CuMgInTe3 (Cm) by HSE06 → computed minimum direct band gap 1.42 eV, computed band-gap energy (incl. SOC) 1.23 eV
Li₂MgBr₄ (Cmmm, No. 65) by HSE06 → computed minimum direct band gap 5.84 eV, computed band-gap energy (incl. SOC) 5.66 eV
Pb₂OF₂ (P4₂/nmc, No. 137) by HSE06 → computed minimum direct band gap 4.09 eV, computed band-gap energy (incl. SOC) 3.71 eV
Na₂Sn₄O₉ (P-3c1, No. 165) by HSE06 → computed minimum direct band gap 3.53 eV, computed band-gap energy (incl. SOC) 3.49 eV
Na₂SiS₃ (Cmc2₁, No. 36) by HSE06 → computed minimum direct band gap 4.29 eV
NaGaW₂O₈ (P2/c, No. 13) by HSE06 → computed minimum direct band gap 4.86 eV, crystallographic density Dx 7.00 g/cm3, E_hull (compound itself excluded from the hull) 9 meV per atom
K₄ZnW₃O₁₂ (P-1, No. 2) by HSE06 → computed minimum direct band gap 6.09 eV, computed band-gap energy (incl. SOC) 6.08 eV, crystallographic density Dx 4.36 g/cm3, E_hull (compound itself excluded from the hull) -14 meV per atom
InSe₃ (P1, No. 1) by HSE06 → computed minimum direct band gap 1.74 eV, crystallographic density Dx 4.54 g/cm3, E_hull (compound itself excluded from the hull) 50 meV per atom
NdSeF (P4/nmm) by HSE06 (remark: 4f levels left out) → computed minimum direct band gap 1.75 eV
Cu₂HgSiSeS₃ (Cm, No. 8) by r2SCANh → computed minimum direct band gap 1.27 eV, computed band-gap energy (incl. SOC) 1.26 eV, crystallographic density Dx 5.52 g/cm3, E_hull (compound itself excluded from the hull) 19 meV per atom
GaAlSb2 (I-42d) by HSE06 → computed minimum direct band gap 1.57 eV
orthorhombic barium metaniobate (C222₁, No. 20) by r2SCANh → computed minimum direct band gap 4.38 eV, computed band-gap energy (incl. SOC) 4.32 eV, crystallographic density Dx 5.64 g/cm3, E_hull (compound itself excluded from the hull) 7 meV per atom; vs experiment: band gap 3.84 eV (powder, diffuse reflectance); BaNb2O6 (phase not stated): density 5.44 g/cm³